Task: estimate the PBEsol result for Sn<sub>i</sub><sup>0</sup> in orthorhombic La<sub>5</sub>Ir<sub>2</sub>Sn (space group Fmmm) (32-atom cell, from the pure elements).
Answer: formation enthalpy 0.07 eV

Task: estimate the B1WC result for rhombohedral MgZn<sub>6</sub>Se<sub>5</sub>Te<sub>2</sub> (space group R3m).
Answer: computed largest E<sub>g</sub> near the Fermi energy 1.170 eV and computed E<sub>gap</sub> (HOMO-LUMO) 1.170 eV

Task: estimate the r2SCAN+SOC result for the (100) face of tetragonal NbIr<sub>2</sub>Cu (space group I4/mmm) (7.9 Å film) (remark: doubtful: it includes the strain energy of another functional's geometry).
Answer: E<sub>surf</sub> 2.89 J m⁻²

Task: estimate the WC result for the (10-10) face of hexagonal Ca<sub>2</sub>LaGa<sub>6</sub> (space group P6/mmm) (6.4 Å film) (remark: doubtful: it includes the strain energy of another functional's geometry).
Answer: E<sub>surf</sub> 1.14 J m⁻²

Task: estimate the PBEsol result for ScRhSi3 (space group Cmmm).
Answer: bulk modulus B 132 GPa

Task: estimate the PBEsol result for monoclinic Mg<sub>4</sub>RhAu (space group P2/m).
Answer: electronic DOS in a window of about ±0.4 eV centered on the Fermi energy 0.408 states/eV per atom and ΔH<sub>mix</sub> relative to Mg<sub>2</sub>Rh (I4/mmm) and Mg<sub>2</sub>Au (I4/mmm) 25.39 meV per atom

Task: estimate the BEEF-vdW result for V<sub>Au</sub><sup>0</sup> (next to 8 Au and 4 Cu) in monoclinic Au<sub>5</sub>Ag<sub>2</sub>Cu (space group C2/m) (32-atom cell).
Answer: electronic DOS in a window of about ±0.4 eV centered on the Fermi energy 0.277 states/eV per atom

Task: estimate the LDA result for triclinic Li<sub>6</sub>P<sub>2</sub>Te<sub>3</sub>Se<sub>5</sub> (space group P1) (remark: doubtful: it includes the strain energy of another functional's geometry).
Answer: ΔE<sub>f</sub> -0.64 eV atom⁻¹

Q: What does PET-MAD-S 1.6 (machine-learned potential) give for Se substituting for Br (site 1 of 3) in KTl4Br5 (space group Immm) (1 in 15)?
A: The substitution energy E<sub>sub</sub> is 2.00 eV.

Task: estimate the r2SCAN result for the (010) face of monoclinic Cd<sub>4</sub>HgS<sub>4</sub>Te (space group Cm) (4.2 Å film).
Answer: E<sub>surf</sub> 0.30 J m⁻²

Q: What does r2SCAN give for the (11-20) face of rhombohedral LaFe (space group R-3m) (7.9 Å film)?
A: The electronic DOS in a window of about ±0.2 eV centered on the Fermi energy is 0.884 states/eV per atom, the near-E<sub>F</sub> spin polarization is -18.66 % and the maximum atom-resolved spin moment is 2.687 Bohr magnetons.

Task: estimate the HSE06 result for a (100) film of ZrAgAl (about 11 Å thick).
Answer: work function 3.74 eV

Task: estimate the PBEsol result for As<sub>Sn</sub> (site 6 of 7) in orthorhombic Sn<sub>7</sub>Ge<sub>2</sub>Si<sub>5</sub> (space group Imm2) (1 in 14) (remark: doubtful: it relaxed to a cell whose proportions differ from the given one's by over 8%).
Answer: electronic DOS in a window of about ±0.4 eV centered on the Fermi energy 0.216 states/eV per atom

Task: estimate the r2SCAN result for Zr<sub>Ca</sub> in orthorhombic CaYAu<sub>2</sub>Ga<sub>4</sub> (space group Amm2) (1 in 4).
Answer: unit-cell edge length a 6.614 angstrom, lattice parameter b 4.466 angstrom, cell length c 10.26 angstrom, average of the 17 shortest interatomic distances from the doping site 3.259 angstrom and per-atom volume change ΔV/V<sub>0</sub> -1.379 %

Q: What does vdW-DF give for the (100) face of tetragonal CaNi<sub>2</sub>In<sub>2</sub> (space group I4/mmm) (4.3 Å film) (remark: doubtful: it includes the strain energy of another functional's geometry)?
A: The E<sub>surf</sub> is 0.86 J m⁻².

Q: What does r2SCAN+SOC give for the (10-10) face of trigonal Sc<sub>2</sub>ZrN<sub>3</sub> (space group P-3m1) (11.0 Å film)?
A: The electronic DOS in a window of about ±0.2 eV centered on the Fermi energy is 0.203 states/eV per atom.

Task: estimate the HSE06 result for the (101) surface of RhPt (space group P4/nmm) (10.2 Å film).
Answer: work function 5.03 eV

Task: estimate the LDA result for a sheet of Cu2TeCl6 (space group R-3) (2 layers).
Answer: computed lowest direct bandgap 1.706 eV

Task: estimate the HSE06 result for triclinic FeSi<sub>4</sub>As<sub>4</sub> (space group P1).
Answer: unit-cell edge length a 5.056 angstrom, lattice parameter b 5.761 angstrom, cell length c 6.285 angstrom, volumetric mass density 4.856 g cm⁻³, mean distance to the closest neighbouring atom 2.302 angstrom and mean separation ⟨d⟩ between arsenic and its 4 closest neighbors 2.399 angstrom

Q: What does r2SCAN give for tetragonal InSb<sub>2</sub>AlAs<sub>4</sub> (space group I-4)?
A: The volumetric mass density is 4.787 g cm⁻³, the mean distance to the closest neighbouring atom is 2.577 angstrom, the unit-cell edge length a is 6.246 angstrom, the cell length c is 12.18 angstrom and the mean separation ⟨d⟩ between antimony and its 4 closest neighbors is 2.819 angstrom.

Q: What does PBEsol give for tetragonal SmCo₂Si₂ (space group I4/mmm)?
A: The total magnetic moment per atom is 1.14 Bohr magnetons per atom.

Q: What does r2SCAN+D4 give for the (101) face of tetragonal NaBeP (space group P4/nmm) (13.0 Å film) (remark: doubtful: it includes the strain energy of another functional's geometry)?
A: The E<sub>surf</sub> is 0.91 J m⁻².

Task: estimate the rVV10 result for VMoO5 (space group P4/n).
Answer: electronic DOS in a window of about ±0.4 eV centered on the Fermi energy 0.123 states/eV per atom, near-E<sub>F</sub> spin polarization 44.85 % and maximum atom-resolved spin moment 0.643 Bohr magnetons
Experiment gives it an ordered moment of 0.41 μB (for V, 2 K, neutron powder diffraction).

Task: estimate the HSE06 result for tetragonal Gd<sub>2</sub>CuO<sub>4</sub> (space group I4/mmm).
Answer: electronic DOS in a window of about ±0.4 eV centered on the Fermi energy 0.087 states/eV per atom, near-E<sub>F</sub> spin polarization 2.89 % and maximum atom-resolved spin moment 6.923 Bohr magnetons